First-principles data

[HSE06@PBE] ZnGeN2 (zinc germanium dinitride) (P21/c), (010) face, 9.6 Å film: calculated band gap = 2.90 eV [experiment: bulk ZnGeN2 (Pna21): band gap 3.3 eV (approximate value)]
[DFT (PBEsol)] Cu2BrI (P3m1): calculated band gap = 0.57 eV
[DFT (PBE)] 1T-hafnium disulphide, two-dimensional crystal, 3 layers: calculated band gap = 1.21 eV [experiment: bulk HfS2 (P-3m1): band gap 2.0 eV (indirect)]
[non-SCC DFTB+LJ (tight binding)] graphite (carbon) (P63/mmc), two-dimensional crystal, 1 layer: calculated band gap = 0.00 eV [experiment: C (P63/mmc): band gap 0.0 eV (film, 1 layer, electrical transport in field-effect transistors)]
[PBE+D3(BJ)] SiGeO4 (P-421m): calculated band gap = 2.67 eV
[HSE06@PBE] 2H-silver aluminum oxide, (11-20) face, 4.3 Å film: calculated band gap = 2.86 eV [experiment: bulk AgAlO2 (Pna21): band gap 2.83 eV]
[DFT (PBE)] BaHfCCl (R3m), (11-20) face, 5.4 Å film: calculated band gap = 0.00 eV
[DFT (PBEsol)] vacancy-ordered double perovskite rubidium hexachlorostannate(IV): calculated band gap = 2.45 eV [experiment: optical gap 4.42 eV (powder, diffuse reflectance)]